DFT results

When tetragonal TiTaRu2 (space group #123) is calculated with DFT-PBEsol, the volume per atom is 14.8 Å^3/atom.
We ran DFT (LDA) on Si5C4Ge (space group R3m) and found that its E_f is 0.00 eV atom⁻¹.
We ran DFT (LDA) on orthorhombic TiTaGe2Si2 (space group #22) (uniaxial strain ∥ [100]: -0.75%) and found that its DOS near E_F (about ±0.2 eV) is 0.294 states/eV per atom.
When tetragonal TmMnP2 (space group #129) is calculated with DFT-PBE, the E_f is -0.97 eV atom⁻¹.
When cubic SrZrFe4 (space group #216) (spin-polarized, FM) is calculated with TPSS, the DOS near E_F (about ±0.2 eV) is 1.115 states/eV per atom, the spin polarization near the Fermi level is -52.46 % and the largest on-site spin moment is 2.213 μB.
We ran DFT-PBE on TaPtGe (space group P4/nmm) and found that its DOS near E_F (about ±0.2 eV) is 0.673 states/eV per atom.
When tetragonal Ba2ZrSnS6 (space group #123) is calculated with SCAN (remark: doubtful: it includes the strain energy of another functional's geometry), the E_f is -1.61 eV atom⁻¹.
We ran optB86b-vdW on orthorhombic In2AlPAs2 (space group #44) ([010], [001] shear strain component = +4.5%) and found that its calculated smallest direct gap is 0.464 eV.
We ran DFT-PBE on monoclinic Ta3VO10 (space group #6) and found that its average nearest-neighbor distance at the 6-coordinate V site is 1.950 angstrom.
We ran LAK on rhombohedral Hg2BiCl (space group #160) (at p = 0.5 GPa) and found that its DOS near E_F (about ±0.2 eV) is 0.192 states/eV per atom.
When trigonal Mo2IrCo (space group #156) ((0001)-plane biaxial strain: +1%) is calculated with r2SCAN+rVV10, the DOS near E_F (about ±0.2 eV) is 0.826 states/eV per atom, the mean Fermi speed is 3.896 10⁵ m/s, the spin polarization near the Fermi level is -15.76 % and the largest on-site spin moment is 1.552 μB.
When hexagonal Ti (space group #191) is calculated with SevenNet-l3i5 (machine-learned potential), the volume per atom is 17.0 Å^3/atom. In experiments on Ti (P63/mmc), the volume is 17.66 Å³/atom (diffraction).